First-principles data

Task: estimate the r²SCAN result for rhombohedral RuCuBi$_2$O$_6$ [R3, No. 146] (at 4 GPa) (remark: not the ground state).
Answer: magnetic moment per atom 0.30 μB per atom

Task: estimate the PET-OMAD-S (machine-learned potential) result for WTa2Pt [P4/mmm].
Answer: incompressibility 249 GPa

Q: What does GGA-PBEsol give for Si2GeSn [Cm] (-1.5% uniaxial strain along [010])?
A: The cell volume per atom is 24.6 Å3/atom.

Q: What does GGA-PBEsol give for monoclinic strontium gallate (SrGa$_2$O$_4$) [P2$_1$/m, No. 11]?
A: The cell volume per atom is 12.1 Å3/atom.
Experimentally, SrGa2O4 (P21/c) has a volume of 14.42 Å³/atom (diffraction).

Q: What does HSE06+BSE give for BiAsO4 [I41/a] (-0.5% biaxial strain in the (110) plane)?
A: The 589 nm refractive index with excitonic contributions included is 2.433.
Measurements on unstrained BiAsO4 (tetrarooseveltite, scheelite type, I41/a) find a refractive index of 2.2 (at 589 nm, mean index).

Task: estimate the LDA result for KAuGe2 [P4/mmm].
Answer: theoretical electronic band gap 0.00 eV

Task: estimate the SevenNet-0 (machine-learned potential) result for tetragonal Ti$_2$W [I4/mmm, No. 139] (under biaxial strain of +1.5% in the (001) plane).
Answer: cell volume per atom 16.3 Å3/atom

Q: What does GGA-PBEsol give for tetragonal AlIn$_3$Te$_4$ [I422, No. 97]?
A: The maximum phonon frequency at Γ (simulation cell) is 180.5 cm⁻¹.

Task: estimate the HISS result for hexagonal ScZr$_2$Al$_6$ [P6/mmm, No. 191] (using the ScZr$_2$Ga$_6$ cell parameters).
Answer: D(E) averaged from about 0.2 eV below to about 0.2 eV above E$_F$ 0.316 states/eV per atom

Task: estimate the HSE06+D3(BJ) result for monoclinic In$_4$Se$_5$S [Cm, No. 8] (-1.2% uniaxial strain parallel to [010]).
Answer: cell volume per atom 24.1 Å3/atom

Task: estimate the BLYP result for cubic MgTi$_3$C [Pm-3m, No. 221].
Answer: D(E) averaged from about 0.2 eV below to about 0.2 eV above E$_F$ 0.624 states/eV per atom

Task: estimate the r2SCAN+D3(BJ) result for cubic tin(IV) hydride (SnH$_4$) [I-43m, No. 217].
Answer: cell volume per atom 16.1 Å3/atom

Task: estimate the GGA-PBEsol result for monoclinic Zn$_2$SeS [Cm, No. 8].
Answer: maximum phonon frequency at Γ (simulation cell) 317.7 cm⁻¹ and enthalpy of mixing ΔH$_{mix}$ from the P63mc end members ZnS and ZnSe 5.089 meV/atom

Q: What does LDA give for trigonal Cs$_2$BiF$_6$ [P-3m1, No. 164]?
A: The cell volume per atom is 18.4 Å3/atom.

Task: estimate the r2SCAN+rVV10 result for trigonal Pt$_4$S$_5$Te$_3$ [P3m1, No. 156].
Answer: cell volume per atom 22.0 Å3/atom

Q: What does HSE give for cubic magnesium fluorozirconate (MgZrF$_6$) [Fm-3m, No. 225]?
A: The theoretical smallest direct gap is 9.167 eV.

Task: estimate the GGA-PBEsol result for monoclinic SrH$_2$PbO$_2$BrCl [Cm, No. 8] (remark: doubtful).
Answer: direction-averaged hole mass m$_h$ (harmonic mean) 2.909 m₀

Task: estimate the LDA result for BaSr3Mg2P4 [Cm] (remark: doubtful: it includes the strain energy of another functional's geometry).
Answer: heat of formation -1.06 eV per atom

Q: What does rigid-ion Morse (force field) give for orthorhombic BaSrMg$_3$O$_5$ [Imm2, No. 44]?
A: The Debye temperature (elastic) is 400.5 K.

Q: What does r²SCAN give for monoclinic Mg$_2$OS [Cm, No. 8] (remark: without LO-TO splitting)?
A: The highest Γ-point phonon frequency is 548 cm⁻¹.

Task: estimate the HSE result for antiperovskite tetramanganese nitride (at 6 GPa).
Answer: theoretical electronic band gap 0.00 eV

Task: estimate the HSE result for triclinic Cu$_2$Al$_2$Te$_2$SeS [P1, No. 1].
Answer: maximum phonon frequency at Γ (simulation cell) 399.0 cm⁻¹ and enthalpy of mixing ΔH$_{mix}$ from the C2 end members Cu$_2$Al$_2$SeS$_3$ and Cu$_2$Al$_2$Te$_3$Se 19.41 meV/atom

Task: estimate the GGA-PBEsol result for rhombohedral NaRhTe$_2$ [R3m, No. 160] (remark: without LO-TO splitting).
Answer: highest Γ-point phonon frequency 205 cm⁻¹

Task: estimate the r²SCAN result for SrZnC2O6 [R-3] (+1.5% biaxial strain in the (10-10) plane).
Answer: frequency of the lowest Γ-point optical mode (negative values denote imaginary frequencies) 85.43 cm⁻¹, orientationally averaged electronic relative permittivity ε$_r$,∞ 2.828 and directionally averaged long-wavelength refractive index 1.681

Q: What does GAM give for Y3Zn2In [P4/mmm]?
A: The frequency of the lowest Γ-point optical mode (negative values denote imaginary frequencies) is 84.93 cm⁻¹.

Q: What does HSE give for monoclinic CsRbScInO$_4$ [P2/m, No. 10] (using the CsRbTlInO$_4$ cell parameters)?
A: The theoretical smallest direct gap is 3.890 eV.

Task: estimate the GGA-PBEsol result for tetragonal Mo$_8$Al$_3$B [P422, No. 89].
Answer: incompressibility 224 GPa

Q: What does optB88-vdW give for VB3 [R-3m] (on the lattice of WB3)?
A: The D(E) averaged from about 0.2 eV below to about 0.2 eV above E$_F$ is 0.506 states/eV per atom.

Q: What does HSE give for tetragonal rubidium aluminate (RbAlO$_2$) [I-42d, No. 122]?
A: The theoretical electronic band gap is 5.61 eV.

Task: estimate the rVV10 result for TiSnO [P3m1].
Answer: heat of formation -1.57 eV per atom

Q: What does MACE-MPA-0 (machine-learned potential) give for Sc3Pt2In [P4/mmm]?
A: The cell volume per atom is 19.6 Å3/atom.

Task: estimate the HSE result for trigonal Si$_3$C [P-3m1, No. 164].
Answer: D(E) averaged from about 0.2 eV below to about 0.2 eV above E$_F$ 0.123 states/eV per atom